Calculated properties

Formula, Space group, Case, expt., Method, Remark, Result
rock-salt lithium chloride, Fm-3m, -, "Poisson's ratio 0.245 (298 K), longitudinal speed of sound 5.17 km/s (rock salt, 300 K, Hill average of measured single-crystal constants, ultrasonic pulse), transverse speed of sound 3.058 km/s (298 K), Debye temperature 422 K (calorimetric, limit T to 0 K)", DFT-PBEsol, -, VRH Poisson's ratio 0.225; longitudinal sound speed in the polycrystalline material 5.549 km s⁻¹; polycrystalline transverse sound velocity 3.308 km s⁻¹; elastic-constant Debye temperature T_D 430.6 K
Ca2MgH4Bi2O10, P-1, -, -, MACE-MPA-0 (machine-learned potential), without LO-TO splitting, highest-frequency Γ mode without LO–TO splitting 2957 cm⁻¹
gamma-titanium monohydride, P4_2/mmc, -, -, rev-vdW-DF2, -, volume 9.9 Å³ per atom
PtMnAs, P4_2/mmc, -, -, MACE-MPA-0 (machine-learned potential), -, volume 18.4 Å³ per atom
neodymium oxyselenide, P-3m1, +1% biaxial strain in the (0001) plane, -, DFT-PBE, -, total magnetic moment per atom 1.20 μB per atom
tetragonal PTO, -, -, -, DFT-PBE, -, hole conductivity effective mass (directional harmonic mean) 0.457 m_0
rhombohedral silver bismuth selenide, R-3m, -, AgBiSe2 (P-3m1): band gap 0.6 eV (at an unstated temperature), HSE03, -, calculated band gap E_g 0.50 eV
Ni3Rb2S4, Fmmm, -, -, LAK, -, calculated band gap E_g 1.24 eV
Mn3CoO7, R-3, -, -, PBE+U, -, volume 11.2 Å³ per atom
VTi2ZrS8, P2/m, -, -, SevenNet-0 (machine-learned potential), without LO-TO splitting, highest-frequency Γ mode without LO–TO splitting 395 cm⁻¹
Pb2Si4CGe5, P3m1, -, -, PET-OMat-S (machine-learned potential), -, volume 22.1 Å³ per atom
SnGeSb2Te5, Cm, "+2% uniaxial strain along [001], other dimensions held", -, DFT-r2SCAN, -, strain energy 1.336 meV per atom; axial stress under uniaxial loading (tensile positive) 0.660 GPa
NiBrI, -, "sheet, on the lattice of NiClI", -, DFT-PBEsol, doubtful, work function 4.68 eV
ordered Sn0.1Si0.4Ge0.5, I-4m2, -, -, PET-MAD-S 1.6 (machine-learned potential), -, elastic stiffness coefficient c44 51.06 GPa; VRH Poisson's ratio 0.259; empirically estimated Vickers hardness 6.250 GPa; longitudinal sound speed in the polycrystalline material 5.412 km s⁻¹; polycrystalline transverse sound velocity 3.088 km s⁻¹; elastic-constant Debye temperature T_D 360.7 K
FeCo2Pt, Pmm2, +2.4% uniaxial strain along [010], -, AM05, -, calculated band gap E_g 0.00 eV
NbW3S7Se, P3m1, -1% biaxial strain in the (0001) plane, -, GFN1-xTB (tight binding), -, volume 16.8 Å³ per atom